Computed values

CoNiAgCu in Pmm2, -1% uniaxial strain along [001] by PBEsol -> lattice parameter a 2.583 Å, b lattice parameter 4.299 Å, lattice parameter c 4.415 Å, volumetric mass density 9.790 g cm⁻³, nearest-neighbor distance averaged over all atoms 2.504 Å, minimum first-shell distance around Cu 2.555 Å
Ca$_3$SiO in No. 74, under biaxial strain of -1.5% in the (010) plane by r2SCAN -> lattice parameter a 6.551 Å, b lattice parameter 9.470 Å, lattice parameter c 6.576 Å, volumetric mass density 2.676 g cm⁻³, nearest-neighbor distance averaged over all atoms 2.487 Å, minimum first-shell distance around Si 3.076 Å [observed: Ca3SiO (Imma): a = 6.67, b = 9.43, c = 6.67 Å (powder X-ray diffraction, on the paper's own axes)]
gallium niobate in No. 12 by r2SCAN -> lattice parameter a 12.52 Å, b lattice parameter 3.796 Å, lattice parameter c 6.631 Å, volumetric mass density 5.021 g cm⁻³, nearest-neighbor distance averaged over all atoms 1.885 Å, lattice angle β of the conventional cell 107.9 degrees [observed: a = 12.66, b = 3.792, c = 6.615 Å (diffraction, on the paper's own axes)]
Ti$_5$Se$_3$S in No. 8 by r2SCAN -> lattice parameter a 13.58 Å, b lattice parameter 3.462 Å, lattice parameter c 9.528 Å, volumetric mass density 5.277 g cm⁻³, nearest-neighbor distance averaged over all atoms 2.536 Å, lattice angle β of the conventional cell 134.4 degrees
manganese disulfide in No. 186 by rev-vdW-DF2 -> lattice parameter a 3.298 Å, lattice parameter c 11.07 Å, volumetric mass density 3.791 g cm⁻³, nearest-neighbor distance averaged over all atoms 2.321 Å, minimum first-shell distance around Mn 2.319 Å, distance from Mn to its farthest first-shell neighbor 2.325 Å [observed: MnS2 (Pa-3): density 3.463 g/cm³ (specific gravity relative to water)]
LiScTaCoCu$_2$Al$_3$ in No. 6, under biaxial strain of -1.6% in the (001) plane by r2SCAN -> lattice parameter a 6.137 Å, b lattice parameter 3.777 Å, lattice parameter c 6.403 Å, volumetric mass density 6.236 g cm⁻³, nearest-neighbor distance averaged over all atoms 2.463 Å, minimum first-shell distance around Li 2.569 Å
Ba$_3$Ga$_4$Ge$_2$ in No. 12, under biaxial strain of +1.5% in the (001) plane by r2SCAN -> lattice parameter a 12.91 Å, b lattice parameter 4.437 Å, lattice parameter c 9.042 Å, volumetric mass density 5.366 g cm⁻³, nearest-neighbor distance averaged over all atoms 2.861 Å, distance from Ba to its farthest first-shell neighbor 3.713 Å
TiCrP in No. 189 by r2SCAN -> lattice parameter a 6.378 Å, lattice parameter c 3.227 Å, volumetric mass density 5.734 g cm⁻³, nearest-neighbor distance averaged over all atoms 2.395 Å [observed: a = 6.4, c = 3.29 Å (diffraction)]
NiAs-type cobalt arsenide by PBEsol -> lattice parameter a 3.514 Å, lattice parameter c 4.949 Å, volumetric mass density 8.399 g cm⁻³, nearest-neighbor distance averaged over all atoms 2.376 Å [observed: CoAs (orthorhombic, Pnma): density 8.22 g/cm³ (298 K)]
C$_4$H$_5$NO$_4$S in No. 2 by rVV10 (remark: doubtful) -> lattice parameter a 6.322 Å [observed: a = 6.331, b = 7.472, c = 7.715 Å (150 K, X-ray diffraction, on the paper's own axes)]
SbSO in No. 139, at p = 2 GPa by r2SCAN -> lattice parameter a 3.796 Å, lattice parameter c 14.13 Å, volumetric mass density 5.541 g cm⁻³, nearest-neighbor distance averaged over all atoms 2.187 Å, minimum first-shell distance around Sb 2.262 Å, distance from Sb to its farthest first-shell neighbor 2.262 Å
CsAuSe$_2$ in No. 127, at p = 1 GPa by HSE06 -> lattice parameter a 8.265 Å, lattice parameter c 3.735 Å, volumetric mass density 6.350 g cm⁻³, nearest-neighbor distance averaged over all atoms 2.784 Å, minimum first-shell distance around Au 2.478 Å, distance from Au to its farthest first-shell neighbor 2.478 Å
Fe$_2$Ni in No. 71 by PBEsol -> lattice parameter a 2.505 Å, b lattice parameter 3.385 Å, lattice parameter c 7.806 Å, volumetric mass density 8.549 g cm⁻³, nearest-neighbor distance averaged over all atoms 2.469 Å
Ti4MnSe8 in R-3m by PBEsol -> lattice parameter a 7.002 Å, lattice parameter c 18.75 Å, volumetric mass density 5.494 g cm⁻³, nearest-neighbor distance averaged over all atoms 2.540 Å
Rb$_2$InGaAs$_2$O in No. 8, at p = 4 GPa by HSE06 -> lattice parameter a 12.39 Å, b lattice parameter 4.080 Å, lattice parameter c 7.686 Å, volumetric mass density 5.215 g cm⁻³, nearest-neighbor distance averaged over all atoms 2.402 Å, minimum first-shell distance around Rb 2.972 Å
NbMo$_4$PtAl$_2$ in No. 6 by r2SCAN -> lattice parameter a 4.896 Å, b lattice parameter 4.932 Å, lattice parameter c 5.141 Å, volumetric mass density 9.708 g cm⁻³, nearest-neighbor distance averaged over all atoms 2.543 Å, lattice angle β of the conventional cell 90.11 degrees
gallium phosphide in No. 166 by PBEsol -> lattice parameter a 3.828 Å, lattice parameter c 19.07 Å, volumetric mass density 4.147 g cm⁻³, nearest-neighbor distance averaged over all atoms 2.286 Å, minimum first-shell distance around P 2.203 Å, distance from P to its farthest first-shell neighbor 2.368 Å [observed: GaP (zincblende, F-43m): density 4.129 g/cm³]
Ti$_2$Sn$_3$S$_5$Se$_5$ in No. 8, under biaxial strain of +1.5% in the (001) plane by r2SCAN+D3(BJ) -> lattice parameter a 32.21 Å, b lattice parameter 3.699 Å, lattice parameter c 5.959 Å, volumetric mass density 4.710 g cm⁻³, nearest-neighbor distance averaged over all atoms 2.538 Å, minimum first-shell distance around Ti 2.335 Å
TaW3Mo4Ru4Pt4 in Immm, -3% biaxial strain in the (001) plane by r2SCAN -> lattice parameter a 7.589 Å, b lattice parameter 7.594 Å, lattice parameter c 8.047 Å, volumetric mass density 16.48 g cm⁻³, nearest-neighbor distance averaged over all atoms 2.669 Å, minimum first-shell distance around W 2.648 Å
Sn$_3$Si$_5$C$_6$Ge$_2$ in No. 156 by r2SCAN+rVV10 -> lattice parameter a 3.285 Å, lattice parameter c 25.56 Å, volumetric mass density 4.962 g cm⁻³, nearest-neighbor distance averaged over all atoms 2.012 Å, minimum first-shell distance around Si 1.861 Å
D022 TaPd$_3$ in No. 139 by r2SCAN -> lattice parameter a 3.901 Å, lattice parameter c 8.015 Å, volumetric mass density 13.62 g cm⁻³, nearest-neighbor distance averaged over all atoms 2.759 Å, minimum first-shell distance around Pd 2.759 Å, distance from Pd to its farthest first-shell neighbor 2.796 Å [observed: a = 3.89 Å (TiAl3 type (DO22))]
Li$_2$Nb$_2$SeTe$_3$ in No. 156, at p = 4 GPa by PBEsol -> lattice parameter a 3.589 Å, lattice parameter c 14.14 Å, volumetric mass density 6.965 g cm⁻³, nearest-neighbor distance averaged over all atoms 2.691 Å, avg. NN distance at the Nb site (6 neighbors) 2.712 Å
Fe$_2$CoPt$_2$Ni$_3$ in No. 47, at p = 4 GPa by r2SCAN -> lattice parameter a 3.620 Å, b lattice parameter 3.677 Å, lattice parameter c 7.258 Å, volumetric mass density 12.67 g cm⁻³, nearest-neighbor distance averaged over all atoms 2.559 Å, minimum first-shell distance around Co 2.556 Å
MnFe2Ga3 in Cmmm by PBEsol -> lattice parameter a 3.722 Å, b lattice parameter 11.17 Å, lattice parameter c 3.628 Å, volumetric mass density 8.271 g cm⁻³, nearest-neighbor distance averaged over all atoms 2.583 Å
TaTiW$_4$ in No. 12, ε_[010] = -0.8%, uniaxial by r2SCAN -> lattice parameter a 10.20 Å, b lattice parameter 3.153 Å, lattice parameter c 6.366 Å, volumetric mass density 16.46 g cm⁻³, nearest-neighbor distance averaged over all atoms 2.727 Å, minimum first-shell distance around Ti 2.787 Å
C$_4$H$_{12}$Si in No. 62, at p = 6 GPa by HSE06+D3 -> lattice parameter a 11.71 Å, b lattice parameter 7.025 Å, lattice parameter c 5.657 Å, volumetric mass density 1.260 g cm⁻³, nearest-neighbor distance averaged over all atoms 1.130 Å, minimum first-shell distance around C 1.083 Å [observed: C4H12Si (Pnma): a = 13.131, b = 8.198, c = 6.329 Å (single crystal, 100 K, single-crystal X-ray diffraction, on the paper's own axes)]
HfSn2Se3S3 in R3 by r2SCAN+D3(BJ) -> lattice parameter a 6.477 Å, lattice parameter c 18.35 Å, volumetric mass density 5.596 g cm⁻³, nearest-neighbor distance averaged over all atoms 2.582 Å
Fe$_3$Co$_3$Ni in No. 42 by PBEsol -> lattice parameter a 2.844 Å, b lattice parameter 3.905 Å, lattice parameter c 27.30 Å, volumetric mass density 8.830 g cm⁻³, nearest-neighbor distance averaged over all atoms 2.406 Å
CsInBiH in No. 156, under biaxial strain of +2% in the (0001) plane by HSE06 -> lattice parameter a 4.882 Å, lattice parameter c 6.705 Å, volumetric mass density 5.493 g cm⁻³, nearest-neighbor distance averaged over all atoms 2.408 Å, minimum first-shell distance around H 1.829 Å, distance from H to its farthest first-shell neighbor 1.829 Å
Sn3Pb in I-42d by r2SCAN -> lattice parameter a 8.451 Å, lattice parameter c 6.488 Å, volumetric mass density 8.075 g cm⁻³, nearest-neighbor distance averaged over all atoms 3.048 Å
NaCl-type gallium telluride, at p = 6 GPa by r2SCAN -> lattice parameter a 5.689 Å, volumetric mass density 7.120 g cm⁻³, nearest-neighbor distance averaged over all atoms 2.844 Å, minimum first-shell distance around Ga 2.844 Å, distance from Ga to its farthest first-shell neighbor 2.844 Å, change in cell volume -8.536 % [observed: GaTe (monoclinic, C2/m) at ambient pressure: density 5.44 g/cm³]
C$_6$H$_{14}$N$_2$ in No. 14, under biaxial strain of +2.25% in the (001) plane by HSE06+D3 -> lattice parameter a 5.858 Å, b lattice parameter 11.04 Å, lattice parameter c 5.374 Å, volumetric mass density 1.104 g cm⁻³, nearest-neighbor distance averaged over all atoms 1.128 Å, minimum first-shell distance around C 1.091 Å